Sr2Mn2OS2F2 (space group No. 139)
functional: LDA
magnetization M: 0.00 μ_B/atom

MnCo2FeN (space group No. 123)
functional: PBEsol
magnetization M: 1.35 μ_B/atom

V2Ag5Au3 (space group Amm2)
functional: r²SCAN
magnetization M: 0.51 μ_B/atom

Ca2CoO3 (space group No. 164)
functional: r²SCAN
magnetization M: 0.50 μ_B/atom

SrCuCl4 (space group No. 140)
functional: LDA+U
remark: not the ground state
magnetization M: 0.17 μ_B/atom

DyIrSi3 (space group No. 107)
functional: PBEsol
magnetization M: 0.92 μ_B/atom

CsVF3 (space group Pm-3m)
functional: PBEsol+SOC
magnetization M: 0.00 μ_B/atom

NbMo2CrO6 (space group R3)
functional: r2SCAN+rVV10
remark: doubtful
magnetization M: 0.10 μ_B/atom

MnWPt10 (space group No. 12)
functional: PBEsol
remark: not the ground state
magnetization M: 0.37 μ_B/atom

Sc5FeTe6 (space group P-31m)
functional: HSE06
magnetization M: 0.22 μ_B/atom

L21 TaCo2Al
functional: SCAN
magnetization M: 0.50 μ_B/atom
experiment: saturation moment per atom 0.375 μB

InNbCu4 (space group No. 216)
functional: PBEsol
magnetization M: 0.25 μ_B/atom

Co3Zn (space group P4/mmm)
functional: PBEsol
magnetization M: 1.09 μ_B/atom

CeCuAl3 (space group Fmm2)
functional: PBEsol
magnetization M: 0.12 μ_B/atom

Pt4Ni6LiAu (space group I4/mmm), on the lattice of Pt4Pd6LiAu
functional: vdW-DF
magnetization M: 0.42 μ_B/atom

Ti4CoIrAl4 (space group No. 2)
functional: PBEsol
remark: doubtful: it relaxed to a cell whose proportions differ from the given one's by over 8%
magnetization M: 0.06 μ_B/atom